{"formula": "MgCu2SnTeSe3", "sg": "Cm", "xc": "GGA-PBEsol", "bulk elastic modulus [GPa]": 57}
{"formula": "Ga2At3", "sg": "I41/amd", "case": "+1.5% biaxial strain in the (110) plane", "xc": "GGA-PBEsol", "energy difference ΔE with respect to the unstrained lattice [meV atom⁻¹]": 1.542, "direction-averaged in-plane stress σ_ip (positive for tension) [GPa]": 0.459}
{"formula": "ZrIn2Ga", "sg": "I4/mmm", "case": "at 1.5 GPa", "xc": "HSE", "calculated E_g [eV]": 0.0}
{"formula": "VMoSe₃Te", "sg": "P3m1", "xc": "HSE", "calculated E_g [eV]": 0.0}
{"formula": "Al₄GaNAs₄", "sg": "I-4", "xc": "r²SCAN", "remark": "doubtful", "m_e* [m₀]": 0.31}
{"formula": "RbAuC₂", "sg": "P4/mmm", "case": "uniaxial strain ∥ [001]: -4.5%", "xc": "WC", "energy difference ΔE with respect to the unstrained lattice [meV atom⁻¹]": 80.94, "longitudinal stress in uniaxial tension (+) or compression (−) [GPa]": -24.31}
{"formula": "LiO₈", "sg": "Cm", "case": "P = 6 GPa", "xc": "HSE", "calculated E_g [eV]": 0.0}
{"formula": "K₃ClBr₂", "sg": "P-3m1", "xc": "DD-RSH-CAM", "calculated E_g [eV]": 8.0}
{"formula": "InSbSeTe₂", "sg": "C2/m", "case": "uniaxial strain ∥ [010]: +2%", "xc": "MACE-MPA-0+D3(BJ) (machine-learned potential)", "energy difference ΔE with respect to the unstrained lattice [meV atom⁻¹]": 1.557, "longitudinal stress in uniaxial tension (+) or compression (−) [GPa]": 0.831}
{"formula": "Pt₅Au", "sg": "P4/mmm", "case": "ε_biax = +1.2% in the (001) plane", "xc": "GGA-PBEsol", "mean density of states in a window of roughly ±0.2 eV centred on E_F [states/eV per atom]": 1.477, "energy difference ΔE with respect to the unstrained lattice [meV atom⁻¹]": 2.395, "direction-averaged in-plane stress σ_ip (positive for tension) [GPa]": 1.999}
{"formula": "ordered Sr₀.₇₅Ba₀.₂₅S", "sg": "Pm-3m", "xc": "rev-vdW-DF2", "calculated minimum direct energy gap [eV]": 2.546}
{"formula": "InB₃N₄", "sg": "P-43m", "xc": "PET-OMAD-S (machine-learned potential)", "Voigt–Reuss–Hill shear modulus [GPa]": 156.6, "polycrystalline Young's modulus (Hill) [GPa]": 393.5, "single-crystal elastic constant C11 [GPa]": 439.9, "single-crystal elastic constant C12 [GPa]": 184.7, "single-crystal elastic constant C44 [GPa]": 179.5, "ν_H": 0.257}
{"formula": "Ba₃SrCo₂Pd₂N₂", "sg": "Fmmm", "xc": "GGA-PBEsol", "average volume per atom [Å³/atom]": 21}
{"formula": "AlBP₂", "sg": "R3m", "case": "P = 4.5 GPa", "xc": "optB88-vdW", "calculated minimum direct energy gap [eV]": 1.599}
{"formula": "Li2BaSnO4", "sg": "I-42m", "case": "on the lattice of Li2BaGeO4", "xc": "r²SCAN", "calculated minimum direct energy gap [eV]": 3.351}
{"formula": "MgHg₃Se₃Te", "sg": "P3m1", "xc": "r²SCAN", "E_f [eV/atom]": -0.5}
{"formula": "BaMgIn₃", "sg": "I-4m2", "case": "ε_biax = -0.5% in the (001) plane", "xc": "SevenNet-0 (machine-learned potential)", "remark": "without LO-TO splitting", "maximum zone-center phonon frequency (no LO-TO splitting) [cm^-1]": 167}
{"formula": "Cs₂NaZnF₆", "sg": "Fm-3m", "xc": "GGA-PBEsol", "average volume per atom [Å³/atom]": 16}
{"formula": "L12 TiIr₃", "case": "ε_biax = +2% in the (001) plane", "xc": "r²SCAN", "remark": "without LO-TO splitting", "maximum zone-center phonon frequency (no LO-TO splitting) [cm^-1]": 203}
{"formula": "MgZn4Te3Se2", "sg": "P1", "xc": "r²SCAN", "mass density [g cm⁻³]": 5.087, "mean NN distance [angstrom]": 2.536, "unit cell dimension a [angstrom]": 6.002, "b-axis lattice constant [angstrom]": 7.324, "lattice parameter c [angstrom]": 7.353, "mean separation ⟨d⟩ between selenium and its 4 closest neighbors [angstrom]": 2.495}
{"formula": "ZrNi2P2", "sg": "I4/mmm", "case": "-0.5% biaxial strain in the (100) plane", "xc": "CHGNet 0.3.0 (machine-learned potential)", "energy difference ΔE with respect to the unstrained lattice [meV atom⁻¹]": 0.333, "direction-averaged in-plane stress σ_ip (positive for tension) [GPa]": -0.768}
{"formula": "Ca₃GeO", "sg": "Imma", "xc": "HSE", "mass density [g cm⁻³]": 3.301, "mean NN distance [angstrom]": 2.516, "unit cell dimension a [angstrom]": 6.666, "b-axis lattice constant [angstrom]": 9.429, "lattice parameter c [angstrom]": 6.687, "average nearest-neighbor distance at the 12-coordinate Ge site [angstrom]": 3.339, "experimental value": "a = 6.69, b = 9.45, c = 6.69 Å (powder X-ray diffraction, on the paper's own axes)"}
{"formula": "Ba₃AlO", "sg": "Pm-3m", "case": "fixed Ca₃AlO cell", "xc": "vdW-DF-C09", "mean density of states in a window of roughly ±0.2 eV centred on E_F [states/eV per atom]": 0.734}
{"formula": "Rh₂GaGe", "sg": "Fm-3m", "xc": "PBEsol+SOC", "calculated E_g [eV]": 0.0}
{"formula": "2H-AgAlO₂", "case": "+3% uniaxial deformation along [0001], cell otherwise fixed", "xc": "PBEsol+D3(BJ)", "remark": "without LO-TO splitting", "maximum zone-center phonon frequency (no LO-TO splitting) [cm^-1]": 769, "experimental value": "unstrained AgAlO2 (3-layer polytype, R-3m): highest zone-centre phonon = 711 cm⁻¹ (powder, Raman)"}
{"formula": "Ag2HgSiS2Se2", "sg": "Fmm2", "xc": "GGA-PBEsol", "lowest zone-center optical phonon frequency (negative if imaginary) [cm^-1]": 14.21}
{"formula": "SnGeAs2", "sg": "Cm", "xc": "rVV10", "Voigt–Reuss–Hill shear modulus [GPa]": 21.73, "polycrystalline Young's modulus (Hill) [GPa]": 54.08, "ω_max(Γ) of the simulation cell [cm^-1]": 248.0, "mixing energy relative to GeAs and SnAs in the C2/m structure [meV atom⁻¹]": 12.79, "ν_H": 0.244}
{"formula": "In₂Al₅As₄Bi₃", "sg": "R3m", "xc": "PBEsol+D3(BJ)", "remark": "doubtful: it includes the strain energy of another functional's geometry", "E_f [eV/atom]": 0.0}
{"formula": "BaSrAsI", "sg": "R3m", "case": "ε_biax = -1.6% in the (11-20) plane", "xc": "MACE-MPA-0 (machine-learned potential)", "energy difference ΔE with respect to the unstrained lattice [meV atom⁻¹]": 2.998, "direction-averaged in-plane stress σ_ip (positive for tension) [GPa]": -0.796}
{"formula": "HgGeF6", "sg": "R-3", "xc": "PBE0", "average volume per atom [Å³/atom]": 15}
{"formula": "Ta₄WRu", "sg": "P4/mmm", "xc": "HSE", "average volume per atom [Å³/atom]": 17}
{"formula": "CsRbLiRhBr₆", "sg": "P3m1", "case": "ε_biax = +1.5% in the (11-20) plane", "xc": "AM05", "average volume per atom [Å³/atom]": 32}